formula & symmetry & system & method & remark & result & lab value \\
\hline
SnCO4 & P2_1, #4 & - & PBE+D3 & - & electron effective mass m* 0.46 m0 & - \\
WTaS2Se2 & P-6m2, #187 & - & r2SCAN & - & calculated VBM–CBM gap 0.00 eV & - \\
Ge3HfO8 & Immm & +0.75% uniaxial strain along [010] & PBEsol & - & directional harmonic mean hole mass ⟨1/mh*⟩⁻¹ 1.519 m0; total energy per atom referenced to zero strain 0.503 meV atom⁻¹; applied uniaxial stress (σ > 0 for tension) 2.473 GPa & - \\
La2Co2AlAs & P4mm, #99 & - & PBE & - & E_f -0.60 eV atom⁻¹ & - \\
InGa2AlSe6 & R3, #146 & - & revPBE+D3(BJ) & - & mean atomic volume 21.9 Å³ per atom & - \\
NaLaSi4 & Pmmm, #47 & - & PET-OMat-S (machine-learned potential) & without LO-TO splitting & ω_max(Γ) 447 1/cm & - \\
MnP-type PtSi & - & (001) plane strained biaxially by -3% & PET-OMat-S (machine-learned potential) & - & mean atomic volume 14.9 Å³ per atom & unstrained PtSi (Pnma): volume 14.79 Å³/atom (diffraction) \\
TiSiO4 & Cmmm, #65 & (010) plane strained biaxially by +1% & PBE0 & - & calculated minimum direct band gap 3.421 eV & - \\